DFT results

| Compound | Symmetry | Case | Method | Remark | Calculated direct gap Eg,dir [eV] | experiment |
|---|---|---|---|---|---|---|
| delafossite LaCuO2 | R-3m | (11-20) surface, 3.9 Å film | PBE | - | 2.410 | - |
| Bi2O2Se | I4/mmm | - | PBE | - | 1.499 | - |
| diamond (carbon) | - | (111)-oriented surface, hydrogen-terminated film, 12.3 Å thick | HSE06 | - | 3.309 | bulk C (diamond, Fd-3m): smallest direct gap 7.0 eV (approximate, optical spectrum threshold) |
| HfSSe | P-3m1, trigonal | freestanding sheet, 1L | PBE+D3(BJ) | - | 1.598 | - |
| copper iodide | P3m1, trigonal | freestanding sheet, 2-layer-thick film | PBE+D3(BJ)+SOC | - | 1.990 | bulk CuI (F-43m): band gap 2.95 eV |
| TaIrS4 | Pmn2_1, orthorhombic | freestanding sheet, 1L | PBE+D3(BJ) | - | 0.453 | - |
| SnSiC2 | I-42d | (110) surface, 10.1 Å film | HSE06@PBE | - | 1.361 | - |
| scandium(III) telluride | R-3m, rhombohedral | - | LDA | doubtful: the gap is so narrow that the bands may be crossed or inverted | 0.886 | - |
| SnHfS3 | Pnma, orthorhombic | (010)-oriented surface, 7.4 Å slab | HSE06 | - | 2.312 | - |
| NaLiCl2 | P4/mmm | (110) surface, 8.1 Å film | HSE06 | - | 6.547 | - |
| α-beryllium oxide | - | (10-10)-oriented surface, 14.0 Å slab | HSE06@PBE | - | 7.422 | bulk BeO (P63mc): band gap 10.6 eV |
| lithium hafnate | C2/c, monoclinic | (010)-oriented surface, 13.4 Å slab | HSE06@PBE | - | 4.788 | - |
| Tl2AlInSe4 | I-42m, tetragonal | (100)-oriented surface, 4.0 Å slab | r2SCAN | - | 1.396 | - |
| tetragonal rutile tin dioxide | - | (001)-oriented surface, 6.4 Å slab | HSE06@PBE | - | 2.444 | bulk SnO2 (rutile, P42/mnm): band gap 3.7 eV |
| SiGe | I-4m2 | (100) surface, 5.9 Å film, hydrogen-capped | PBEsol | - | 1.313 | - |
| alpha-trititanium pentoxide | - | (001)-oriented surface, 5.0 Å slab | PBE | - | 0.893 | bulk Ti3O5 (C2/m): band gap 0.3 eV (single crystal, 295 K, onset of optical conductivity from polarized reflectivity) |
| Mg3Zn2O5 | C2/m | - | PBE+D3 | - | 3.026 | - |
| NaYbS2 | R-3m, rhombohedral | - | LAK | 4f levels left out | 3.981 | - |
| Al3P2As | P3m1, trigonal | - | RPBE+D3 | - | 2.406 | - |
| magnesium oxide | Fm-3m, cubic | (110)-oriented surface, 6.0 Å slab | r2SCAN | - | 2.505 | bulk MgO (Fm-3m): band gap 7.7 eV (direct, optical) |
| B3As2Sb | P3m1, trigonal | (11-20)-oriented surface, 3.5 Å slab | HSEsol | - | 2.193 | - |
| Ga4AlAs5 | Imm2 | - | HSE06@PBE | - | 1.484 | Al0.2Ga0.8As (alloy, F-43m): band gap 1.76 eV (film, low temperature, -400 mV bias, photocurrent onset) |
| Sc2InAlN4 | R-3m, rhombohedral | - | r2SCAN | - | 2.522 | - |
| guanajuatite (bismuth(III) selenide) | - | (100)-oriented surface, 11.7 Å slab | HSE06@PBE | - | 1.609 | bulk Bi2Se3 (tetradymite, R-3m): band gap 0.27 eV (298 K) |